Computed values

Task: estimate the LDA result for PdNi (P-6m2) (+2.25% biaxial strain in the (10-10) plane).
Answer: electronic density of states near the Fermi level (within about 0.2 eV) 2.009 states/eV per atom, Fermi-surface average of v_F 2.161 10⁵ m/s, near-E_F spin polarization -77.50 % and highest spin magnetic moment among all atomic sites 0.791 μ_B

Q: What does LDA (VWN) give for TaNb3N4 (Cmmm)?
A: The electronic density of states near the Fermi level (within about 0.2 eV) is 0.467 states/eV per atom.

Task: estimate the PBEsol result for orthorhombic Al8Ni3Ti (C222).
Answer: mean atomic volume 14.9 Å³ per atom

Q: What does PBEsol give for β-Ge3N4 (starting from the P63 structure)?
A: The calculated E_g is 1.97 eV.

Task: estimate the PBE result for Ta2NbN3 (P63/mmc).
Answer: E_f -1.17 eV atom⁻¹

Task: estimate the MACE-MPA-0+D3(BJ) (machine-learned potential) result for W3MoS6Se2 (P3m1) (-1.5% uniaxial strain along [11-20]).
Answer: mean atomic volume 18.3 Å³ per atom

Task: estimate the PBE result for trigonal Pt2Co2Ca3P4 (P-3m1).
Answer: unit-cell edge length a 3.950 Å and cell parameter along the c axis 15.11 Å

Task: estimate the HSE06@PBE result for trigonal NbLiO3 (-3% [1-100] uniaxial strain).
Answer: calculated lowest direct bandgap 5.502 eV
Measurements on unstrained NbLiO3 (R3c) find a smallest direct gap of 4.12 eV (optical absorption).

Q: What does HSE06 give for trigonal PtZrS2Se2 (P3m1)?
A: The calculated lowest direct bandgap is 1.190 eV.

Task: estimate the PET-OMAD-S+D3(BJ) (machine-learned potential) result for tetragonal Ti2SrPbO6 (P4mm) (+1.5% [110] uniaxial strain).
Answer: strain energy 2.119 meV/atom and applied uniaxial stress (σ > 0 for tension) 3.820 GPa

Q: What does vdW-DF-cx give for monoclinic InSe?
A: The calculated E_g is 0.41 eV.
Experimentally, InSe (ε and β) has a band gap of 1.25 eV (298 K, direct, approximate).

Task: estimate the PBE+D3(BJ) result for Sn4Se5Te3 (Cm).
Answer: mean bond length between the Sn site and its 6 nearest neighbours 2.989 Å